{"compound": "half-Heusler HfNiPb", "system": "(110) facet, without spin polarization", "method": "r2SCAN+rVV10", "surface formation energy [J m-2]": 2.07}
{"compound": "NbPdSi", "space_group": "Pnma", "system": "interstitial H", "method": "r2SCAN", "single-atom hydrogen binding energy in the host [eV]": -0.39, "ΔV_rel(H_i) [Å^3]": 2.5, "change in total magnetic moment of the cell on adding one H atom [μB]": 0.00}
{"compound": "cubic barium difluoride", "method": "r2SCAN", "calculated E_gap [eV]": 7.41, "experiment": "band gap = 10.5 eV"}
{"compound": "YPtSn", "space_group": "P-62m", "method": "r2SCAN", "V/N [Å^3/atom]": 21.7}
{"compound": "Pt₆In₂Sn₂B", "space_group": "R3̄m, no. 166", "method": "r2SCAN", "crystallographic density Dx [g cm⁻³]": 13.46, "energy above the convex hull of competing phases [meV per atom]": 114, "E_coh per atom [eV per atom]": 5.12, "density of states at the Fermi level [per eV per atom]": 0.33}
{"compound": "SnS:Na ([Na] = 10^18.8 cm⁻³, growth temperature 375 °C, anion share 1)", "method": "VASP (PBEsol with hybrid band edges)", "remark": "in holes, at the solubility limit", "log10 of the doping limit in cm⁻³": 19.94}
{"compound": "rocksalt argentous fluoride", "method": "r2SCAN", "total magnetic moment per atom [μ_B/atom]": 0.00}
{"compound": "BaNd₂CoS₅", "space_group": "I4/mcm, no. 140", "method": "r2SCAN", "remark": "4f moments left out; the magnetic order is undecided", "total magnetic moment per atom [μ_B/atom]": 0.33}
{"compound": "ditellurium iodide", "space_group": "P4/nmm, no. 129", "method": "r2SCAN+rVV10", "density of states at the Fermi level [per eV per atom]": 0.264}
{"compound": "BaPdHg", "space_group": "P63/mmc", "system": "(10-13) surface", "method": "r2SCAN", "surface formation energy [J m-2]": 0.60}
{"compound": "double perovskite Ca₂MgTeO₆", "method": "a hybrid's calculation of manganese's light (HSE06 ΔSCF on r2SCAN+U's structure, scaled to measurement)", "luminescence energy of divalent manganese [eV]": 1.88}
{"compound": "Cu₂AlRhO₄", "space_group": "R3̄m, no. 166", "system": "interstitial H (Hᵢ)", "method": "r2SCAN, against HSE06's band edges", "donor ionisation energy (EC − ED) [eV]": 1.56, "acceptor CTL w.r.t. VBM [eV]": 2.07, "deepest defect energy level (above the VBM or below the CBM, whichever is closer) [eV]": 1.20}